According to PBE, the (11-20) face of GaAlAsSb (space group #156) (6.3 Å thin film) has a surface energy of 0.46 J/m².
According to r2SCAN, a free-standing 2D crystal of 2H-WTe2 (3-layer stack) has a theoretical band gap of 1.04 eV. When WTe2 (1T' monolayer, Pmn21) is measured, the band gap is 0.06 eV (monolayer, film, ARPES).
According to HSEsol, a P_Se center in Mg2Zn2S3Se (space group #156) (on 1 of 4 sublattice sites) has a theoretical widest gap near the Fermi level of 2.489 eV and a theoretical gap between filled and empty levels of 0.000 eV.
According to GLLB-SC, rhombohedral WS2 has an electron effective mass of 0.59 electron masses.
At the r2SCAN level, GeSn3O8 (space group #71) (remark: doubtful: it includes the strain energy of another functional's geometry) shows a formation energy of -1.88 eV per atom.
According to PBE, a neutral Si_Ge center (site 7 of 10) in Ge5Si3 (space group #1) (calculated in a cell of 32 atoms) has a mean outward shift of the defect site's first shell of neighbours of -0.039 Å and a largest shift of a host atom of 0.050 Å.
According to PBEsol, the (10-10) surface of wurtzite GaAs (space group P63mc) (6.9 Å film) has an ionization energy of 5.00 eV. Experiment gives GaAs (phase not stated) an ionisation energy of 5.47 eV (photothreshold).
According to rev-vdW-DF2, BN (space group Fmm2) (under +0.75% of biaxial strain in the (010) plane) has a theoretical widest gap near the Fermi level of 3.308 eV and a theoretical gap between filled and empty levels of 3.308 eV. Measurements on unstrained BN (phase not stated) find a band gap of 6.4 eV (300 K, indirect).
According to PBE, Ta2TiC3 (space group #71) has a lattice constant a of 3.140 Å, a lattice constant b of 4.431 Å, a lattice constant c of 9.409 Å, a density of 11.31 g/cm³, a mean distance to the nearest neighbour of 2.206 Å and a shortest distance between two atoms of 2.204 Å.
At the PBE level, a neutral V_Ti center in WTiC2 (space group #166) (calculated in a cell of 28 atoms) shows a mean outward shift of the defect site's first shell of neighbours of 0.029 Å and a largest shift of a host atom of 0.141 Å.
At the PBE level, a neutral V_O center in columbite TiO2 (calculated in a cell of 24 atoms) shows a theoretical widest gap near the Fermi level of 2.381 eV and a theoretical gap between filled and empty levels of 0.159 eV. As measured, TiO2 (Pbcn) has an optical gap of 3.18 eV (nanostructure, roughly, taken as an indirect gap, at an unstated temperature, by EELS and diffuse reflectance, on a nanocrystalline powder).
According to PBEsol, the (001) face of rock-salt TiN (space group #225) (6.3 Å thin film) has a mean distance to the nearest neighbour of 2.041 Å, a distance between the film's outermost nuclei of 4.342 Å and a shortest distance between two atoms of 1.974 Å.